DFT results

MACE-MPA-0 (machine-learned potential) run on Mg₄Nb₂O₉ in P321, P321 chemical order, 50% hetero-pairs finished: formation energy from the elements = -2.71 eV/atom [measured: Mg4Nb2O9 (P-3c1): formation enthalpy = -4424 kJ/mol, or -3.057 eV/atom (powder, DSC heat of reaction of MgO with Nb2O5)]